CuCaO$_2$ (Cmmm), point defect V$_{\mathrm{Ca}}^{×}$, 32-atom supercell | DFT (r2SCAN) | mean outward shift of the defect site's first shell of neighbours 0.124 Å | largest shift of a host atom 0.277 Å
Ni$_2$PdCoFe$_4$ (Pm) | DFT (PBEsol) | density of states within about 0.4 eV of the Fermi level 0.850 states/eV per atom | spin polarisation near the Fermi level -54.25 % | largest spin moment on one atom 2.801 μB
Zn$_4$BeTe$_5$ (R3m), point defect Ga$_{\mathrm{Zn}}$ (site 3 of 4), sublattice concentration 1/16 | DFT (r2SCAN) | substitution energy 1.42 eV
BeLiSb (P4/nmm) | DFT (PBEsol) | volume 17.6 Å³/atom [measured: BeLiSb (P63mc): volume 16.78 Å³/atom (diffraction)]
PtRu$_2$W (Cmcm) | hybrid DFT (HSE06) | density of states within about 0.4 eV of the Fermi level 0.322 states/eV per atom
Hg$_2$Cd$_4$S$_5$Se (P3m1), point defect V$_{\mathrm{Cd}}^{×}$ (site 4 of 4), 36-atom supercell, referenced to the pure elements | DFT (r2SCAN) | formation energy 4.21 eV
(100) NaRbSe surface (P4/nmm), 9.6 Å thick film | hybrid DFT (HSE06) | surface energy 0.32 J/m2
(11-20) ordered Cd$_{0.25}$Zn$_{0.75}$S$_{0.5}$Te$_{0.5}$ surface (P3m1), 10.3 Å thick film | DFT (PBEsol) | electron affinity 3.86 eV